DFT results

With r2SCAN, we obtain for rhombohedral Ga₄C₃ [R-3m] an average volume per atom of 12.3 A^3/atom.
With r2SCAN, we obtain for Nb18CrGa11 [C2] an average volume per atom of 16.8 A^3/atom.
With r2SCAN, we obtain for RhCu47Sn16 [Cm] an average volume per atom of 14.1 A^3/atom.
Calculations on cubic Nd₂Si₂O₇ [Fd-3m] with r2SCAN yield an average volume per atom of 11.0 A^3/atom. In the lab, Nd2Si2O7 (P212121) shows a volume of 13.84 Å³/atom (diffraction).
With r2SCAN, we obtain for orthorhombic Th₂Ni₅Rh₅ [Pmmm] an average volume per atom of 15.4 A^3/atom.
Calculations on tetragonal DyVO₄ [I4₁/amd] with r2SCAN+rVV10 yield an average volume per atom of 13.1 A^3/atom. When DyVO4 (I41/amd) is measured, the volume is 13.34 Å³/atom (diffraction).
Calculations on monoclinic SbBO₃ [C2/c] with r2SCAN+rVV10 yield an average volume per atom of 13.6 A^3/atom.
With r2SCANh, we obtain for triclinic Ag₇PbCd₄Ge₄S₁₆ [P1] an average volume per atom of 23.6 A^3/atom.
Calculations on rhombohedral RbNiAsO₄ [R-3] with HSE06 yield an average volume per atom of 15.5 A^3/atom.
With r2SCAN, we obtain for tetragonal Nb₈Rh₂₃Pt [P4/mmm] an average volume per atom of 14.5 A^3/atom.
Calculations on tetragonal AgHg₂InTe₄ [I-42m] with r2SCAN yield an average volume per atom of 34.8 A^3/atom.
Calculations on monoclinic Ca₂Mn₃O₈ [C2/m] with r2SCAN yield an average volume per atom of 11.4 A^3/atom. Measurements on it find a volume of 11.53 Å³/atom (diffraction).